First-principles data

According to r²SCAN, Sr2IrCuN2 [Pmmm] (in the unit cell of Ca2IrCuN2) (remark: without LO-TO splitting) has a maximum zone-center phonon frequency (no LO-TO splitting) of 938 cm⁻¹.

At the r²SCAN level, Lu3InC2F4 [Cm] (remark: without LO-TO splitting) shows a maximum zone-center phonon frequency (no LO-TO splitting) of 602 cm⁻¹.

At the GGA-PBEsol level, rubidium azide [R-3m] (remark: without LO-TO splitting) shows a maximum zone-center phonon frequency (no LO-TO splitting) of 2188 cm⁻¹. When RbN3 (I4/mcm) is measured, the highest zone-centre phonon is 2008 cm⁻¹ (infrared).

At the r²SCAN level, ZnPb4SSe4 [Imm2] (remark: without LO-TO splitting) shows a maximum zone-center phonon frequency (no LO-TO splitting) of 203 cm⁻¹.

At the GGA-PBEsol level, CsRb3Ni2O4 [Amm2] (remark: without LO-TO splitting) shows a maximum zone-center phonon frequency (no LO-TO splitting) of 839 cm⁻¹.

At the r²SCAN level, Sn4SSe3 [R-3m] (remark: without LO-TO splitting) shows a maximum zone-center phonon frequency (no LO-TO splitting) of 200 cm⁻¹.

According to rVV10, Sn3GeS2Se6 [P3m1] (-1.6% biaxial strain in the (0001) plane) (remark: without LO-TO splitting) has a maximum zone-center phonon frequency (no LO-TO splitting) of 306 cm⁻¹.

According to r²SCAN, NaZnTeH [R-3m] (remark: without LO-TO splitting) has a maximum zone-center phonon frequency (no LO-TO splitting) of 1681 cm⁻¹.

According to GGA-PBEsol, B19 TiPt [Pmma] (+2.25% shear strain between [100] and [010]) (remark: without LO-TO splitting) has a maximum zone-center phonon frequency (no LO-TO splitting) of 258 cm⁻¹.

At the HSE06 level, BeCd4Se3Te2 [Imm2] (pressurized to 3 GPa) (remark: without LO-TO splitting) shows a maximum zone-center phonon frequency (no LO-TO splitting) of 465 cm⁻¹.

At the GGA-PBEsol level, Ba2Sc2O5 [P4/mmm] (pressurized to 3 GPa) (remark: without LO-TO splitting) shows a maximum zone-center phonon frequency (no LO-TO splitting) of 760 cm⁻¹.

At the LDA level, pyrite-type MgSe2 [Pa-3] (remark: without LO-TO splitting) shows a maximum zone-center phonon frequency (no LO-TO splitting) of 268 cm⁻¹.

According to LDA, Ca3AlO [Pm-3m] (+1% uniaxial strain parallel to [110]) (remark: doubtful: the k-mesh, or the interpolation on it, may be too coarse; without LO-TO splitting) has a maximum zone-center phonon frequency (no LO-TO splitting) of 319 cm⁻¹.

According to PET-OMat-S (machine-learned potential), Ta3Mn3Ir3Al2Tl [Imm2] ((001) in-plane biaxial strain of -2.25%, no out-of-plane cell relaxation) (remark: without LO-TO splitting) has a maximum zone-center phonon frequency (no LO-TO splitting) of 346 cm⁻¹.

According to HISS, HfRhIrSn [F-43m] (remark: without LO-TO splitting) has a maximum zone-center phonon frequency (no LO-TO splitting) of 167 cm⁻¹.

According to SevenNet-0 (machine-learned potential), MgCu4P2 [P4_2/mnm] (remark: without LO-TO splitting) has a maximum zone-center phonon frequency (no LO-TO splitting) of 344 cm⁻¹.